Calculated properties

compound, symmetry, case, measured, method, remark, V/N [Å³ per atom]
KPZn, No. 129, -, KPZn (P63/mmc): volume = 24.48 Å³/atom (diffraction), PET-OMat-S (machine-learned potential), -, 23.1
CaLaPdZn2, No. 5, -, -, PBEsol, -, 21.7
AsCa2Sn3, No. 8, -, -, HISS, -, 27.0
GeNbY, No. 129, -, -, rev-vdW-DF2, -, 21.0
MgCd3S3Se, P3m1, -, -, LDA, -, 24.2
GeTa2, No. 140, -, -, r²SCAN, -, 16.7
AsRuSb, No. 31, -, -, HSE12, -, 18.6
Ag2S, No. 63, -, Ag2S (P21/c): volume = 18.95 Å³/atom (diffraction), PBEsol, -, 19.4
As2Ga4NP, No. 38, -, -, PBEsol, -, 18.9
Au2ZnSiSe2S2, C2, -, -, optB86b-vdW, doubtful: this method may have relaxed the cell to another structure than the given one, 22.3
MoN3Sc, No. 26, -, -, PBEsol, -, 11.6
STe3Zn4, No. 156, -, -, PET-OMat-S (machine-learned potential), -, 27.2
AuIn2Ti, No. 123, -, -, vdW-DF-cx, -, 18.8
Ga2Rh, No. 140, -, -, HISS, doubtful, 16.6
wurtzite CdS, No. 186, -, volume = 25.12 Å³/atom (diffraction), SCAN, -, 25.1
AlAs2BGaInSb2, No. 6, -, -, r²SCAN, -, 24.5
ScGa2Al3, P-4m2, -, -, SevenNet-0 (machine-learned potential), -, 18.4
CoMnNiPt, No. 47, "(001) biaxial strain, ε = -1.5%", -, optB86b-vdW, -, 11.9
MgNZr3, No. 47, under 4 GPa pressure, -, r²SCAN, -, 18.4
Ag3BiSe4, No. 121, -, -, PBEsol, -, 27.3
NbRh2, No. 194, -, -, r²SCAN, -, 15.1
Ag2GeSnSr, No. 44, -, -, PET-OMat-S (machine-learned potential), -, 24.1
Au4Ba2GaIn2Zn, No. 21, -, -, PET-MAD-S 1.6 (machine-learned potential), -, 24.7
Al3As6GaIn2, No. 157, -, -, SevenNet-l3i5 (machine-learned potential), -, 25.6